Simulation summary

With DFT (r2SCAN), we obtain for Si2P2Se (Cc) a density of 3.12 g cm⁻³, an E_compound − E_competing phases of 27 meV/atom and a cohesive energy (E_coh) of 3.98 eV per atom.
With DFT (PBE), we obtain for hexagonal magnesium molybdate (P6422) a density of 2.35 g cm⁻³, an E_compound − E_competing phases of 9 meV/atom and a cohesive energy (E_coh) of 5.70 eV per atom.
Calculations on alpha-MgH2 (P42/mnm) with an optimally tuned hybrid (PBE-based) yield a calculated Eg^dir − Eg (optimally tuned hybrid) of 1.00 eV, a SR exact-exchange weight from optimal tuning of 45.3 % and a quadratic spread of the Wannier function used to tune the functional of 1.21 Å².
With DFT (r2SCAN), we obtain for hexagonal Fe2BS (P63/mmc) a magnetization M of 0.00 μ_B/atom.
Calculations on monoclinic copper pyrovanadate (C2/m) with DFT (PBEsol) yield a volume of 14.7 A^3/atom. Measurements on Cu2V2O7 (Fdd2) find a volume of 12.71 Å³/atom (diffraction).
Calculations on K2NiF4-type rubidium tetrafluoromanganate(II) with r2SCAN+rVV10 yield a highest magnetic moment on any atom of 4.20 Bohr magnetons, a saturation magnetisation μ_0M_s of 0.00 T and an energy change from FM to the most stable non-FM ordering of -35.9 meV per magnetic atom.
Calculations on rhombohedral SrCoF6 (R-3) with DFT (r2SCAN) yield a highest magnetic moment on any atom of 0.82 Bohr magnetons, a saturation magnetisation μ_0M_s of 0.11 T and an energy change from FM to the most stable non-FM ordering of 0.0 meV per magnetic atom.
Calculations on tetragonal CsOsTeO6 (P4122) with r2SCAN+rVV10 yield a highest magnetic moment on any atom of 1.07 Bohr magnetons and a saturation magnetisation μ_0M_s of 0.00 T.
With DFT (r2SCAN), we obtain for MnCrSe2 (C2/m) a calculated direct band gap of 0.42 eV.
Calculations on Li2Co3 (P4/nmm) with DFT (r2SCAN) (remark: the magnetic order is undecided) yield a highest magnetic moment on any atom of 2.08 Bohr magnetons, a saturation magnetisation μ_0M_s of 0.96 T, a magnitude of the spin polarisation P at the Fermi energy of 52 % and an energy change from FM to the most stable non-FM ordering of 1 meV per magnetic atom.
With r2SCAN+D4, we obtain for Zr3O4SeS (P4mm) a ΔHf of -3.08 eV per atom.
With DFT (r2SCAN), we obtain for ThRhSb (P63mc) a volume of 23.8 A^3/atom.
With r2SCAN+D4, we obtain for monoclinic (HNO3)2(Cl2) (P21/c) a ΔHf of -0.40 eV per atom.
With hybrid DFT (HSE06), we obtain for CuHf2N3 (R-3m) a calculated band gap of 2.39 eV.
Calculations on dolomite-type LuCr(BO3)2 with r2SCAN+U (remark: the magnetic order is undecided) yield a magnetization M of 0.30 μ_B/atom.
Calculations on cubic TiCoBe2 (F-43m) (spin-unpolarized) with DFT (r2SCAN) yield a ΔHf of -0.16 eV per atom.